Simulation summary

With PET-MAD-S 1.6 (machine-learned potential), we obtain for hcp iridium (under biaxial strain of +2% in the (0001) plane) a strain energy per atom of 17.63 meV per atom and an average in-plane stress (σ_xx + σ_yy)/2 (tensile > 0) of 9.602 GPa.

Calculations on manganese bismuth (space group P63/mmc, #194) (under biaxial strain of -1.5% in the (11-20) plane) with PBE yield a V/N of 23.5 Å^3/atom.

With Vashishta (force field), we obtain for zinc-blende indium phosphide (under biaxial strain of -1% in the (001) plane) a V/N of 25.0 Å^3/atom. In the lab, unstrained InP (F-43m) shows a volume of 25.27 Å³/atom (diffraction).

Calculations on Pb3La (space group Pm-3m, #221) with CHGNet 0.3.0 (machine-learned potential) yield a polycrystalline P-wave velocity of 2.407 km s⁻¹, a transverse sound velocity v_t of the polycrystalline aggregate of 1.032 km s⁻¹ and a Debye temperature (elastic) of 110.6 K.

Calculations on Ag2Pd5Fe3 (space group C2/m, #12) with PBE yield a lattice constant a of 14.00 angstrom, a cell length b of 3.939 angstrom, a unit-cell edge length c of 5.510 angstrom and an angle β between the conventional lattice vectors a and c of 99.30 degrees.

Calculations on MoTaSe4 (space group P-6m2, #187) (under biaxial strain of -1.2% in the (0001) plane) with rev-vdW-DF2 yield a V/N of 20.9 Å^3/atom.

Calculations on nickel dioxide (space group P63/mmc, #194) with vdW-DF2 yield a V/N of 11.5 Å^3/atom.

With PBE, we obtain for Ga2InBiO6 (space group P-3m1, #164) a V/N of 13.1 Å^3/atom.

With PET-OMAD-S (machine-learned potential), we obtain for CsBiF4 (space group R-3m) (+2.25% shear strain between [0001] and [1-100]) a strain energy per atom of 0.559 meV per atom and a shearing stress of 0.409 GPa.

Calculations on ordered BaAgP0.5As0.5 (space group P-6m2, #187) with optB88-vdW (remark: doubtful: it includes the strain energy of another functional's geometry) yield a formation energy per atom of -0.83 eV per atom.

With PBE+U, we obtain for Hf2CoNaF11 (space group C2/m, #12) a formation energy per atom of -3.70 eV per atom.

With WC, we obtain for CoIrMn2 (space group C2/m, #12) (at 7.5 gigapascals) (remark: not the ground state) a DOS near E_F (about ±0.2 eV) of 1.508 states/eV per atom, a Fermi velocity averaged over the Fermi surface of 2.842 10⁵ m/s and a highest spin magnetic moment among all atomic sites of 0.000 Bohr magnetons.

With SevenNet-0 (machine-learned potential), we obtain for Cu3Pt2 (space group P-3m1, #164) a V/N of 15.5 Å^3/atom.

With r²SCAN+rVV10, we obtain for Sn3Si4C3Ge4 (space group R3m, #160) a formation energy per atom of 0.41 eV per atom.

Calculations on Sc3Ti2N3O4 (space group I-4m2) with SevenNet-0 (machine-learned potential) yield a V/N of 11.5 Å^3/atom.

With LDA, we obtain for a sheet of In3SbSe6 (on the lattice of Bi3SbSe6) a directional harmonic mean hole mass ⟨1/m_h*⟩⁻¹ of 0.541 m₀.